DFT results

| compound | space group | system | expt. | theory | remark | result |
|---|---|---|---|---|---|---|
| ordered In0.5Al1.5O3 | R3 | R3 order with 50% unlike pairs | - | DFT-PBE | - | length of lattice vector a 5.005 angstrom; lattice parameter c 13.46 angstrom; mass density 4.977 g/cm³; average nearest-neighbour interatomic distance 1.912 angstrom |
| SrRbBr2I | P4/mmm | - | - | hybrid DFT (HSE06) | - | calculated bandgap 4.75 eV |
| CuSbOSe | R3m | - | - | PBE+U | doubtful | effective mass of electrons 0.82 m_0 |
| Ge9SnSi2 | Cm | - | - | optB88-vdW | - | volume per atom 24.5 Å³ per atom |
| cubic SrHfO3 | Pm-3m | - | band gap 6.1 eV (cubic perovskite) | DFT-PBE | - | calculated bandgap 3.73 eV |
| willemite-II Si3N4 | I-43d | - | Si3N4 (amorphous): band gap 5.0 eV (298 K) | DFT-PBEsol | - | calculated bandgap 3.90 eV |
| ordered Ge1.5Si1.5N4 | C2 | - | - | GLLB-SC | doubtful | harmonic average of the effective mass of holes over crystal directions 1.679 m_0 |
| ordered In0.8Ga0.2Sb | R3m | at 6 GPa | - | DFT-PBE | - | volume per atom 31.3 Å³ per atom |
| ordered MoS0.75SeTe0.25 | P3m1 | - | - | optB88-vdW | - | formation energy per atom -0.71 eV atom⁻¹ |
| VTi3Si8 | Pmm2 | - | - | RPBE | - | volume per atom 14.3 Å³ per atom |
| ordered Sn2.5Ge0.5C2 | R3m | - | - | rev-vdW-DF2 | - | mass density 6.436 g/cm³; average nearest-neighbour interatomic distance 2.242 angstrom; length of lattice vector a 3.694 angstrom; lattice parameter c 46.77 angstrom; avg. 1NN shell distance (Sn site) 2.233 angstrom |
| Hf2ScNaO6 | I-42m | at 16 GPa | - | DFT-PBE | - | calculated minimum direct band gap 3.382 eV |
| MnBiSe3 | C2/m | on the lattice of BiMnS3 | - | hybrid DFT (HSE06) | - | calculated bandgap 0.00 eV |
| PbTiCSn | P3m1 | - | - | DFT-PBEsol | - | DOS within ~0.2 eV of EF 0.608 states/eV per atom |
| CdHg2Te3 | C2 | - | - | DFT (r2SCAN) | without LO-TO splitting | maximum zone-center phonon frequency (no LO-TO splitting) 180 cm-1 |
| WS3 | P4/ncc | - | - | hybrid DFT (HSE06) | - | calculated bandgap 1.33 eV |
| ReNbS2Se2 | P-6m2 | - | - | r²SCAN+D3(BJ) | - | length of lattice vector a 3.350 angstrom; lattice parameter c 12.29 angstrom; mass density 6.966 g/cm³; average nearest-neighbour interatomic distance 2.489 angstrom; minimum first-shell distance around S 2.405 angstrom; maximum distance from S to its first-shell neighbors 2.405 angstrom |
| zinc-blende GaSb | F-43m | +4.5% biaxial strain in the (001) plane | unstrained GaSb (zinc blende, F-43m): highest zone-centre phonon 225.6 cm⁻¹ (Raman scattering) | MACE-MPA-0 (machine-learned potential) | without LO-TO splitting | maximum zone-center phonon frequency (no LO-TO splitting) 189 cm-1 |
| AlBiO3 | R3m | +1.5% biaxial strain in the (0001) plane | - | revPBE | - | harmonic average of the effective mass of holes over crystal directions 1.402 m_0 |
| TiGeO4 | Cmmm | at 7.5 GPa | - | DFT-PBEsol | - | volume per atom 9.6 Å³ per atom |
| ordered Sn0.5Si1.5GeC | Pmm2 | +2.4% biaxial strain in the (001) plane | - | DFT (LDA) | - | DOS within ~0.2 eV of EF 0.218 states/eV per atom |
| ordered WSe1.5Te0.5 | P3m1 | - | - | hybrid DFT (HSE06) | - | calculated bandgap 1.18 eV |
| MnSeO4 | Cmcm | spins alternating (001) planes | - | WC | - | total magnetic moment per atom 0.00 Bohr magnetons per atom |
| half-Heusler BiNiLu | - | -1% biaxial strain in the (001) plane | - | DFT-PBEsol | - | E_strained − E_unstrained 3.187 meV per atom; average in-plane stress (σxx + σyy)/2 (tensile > 0) -2.225 GPa |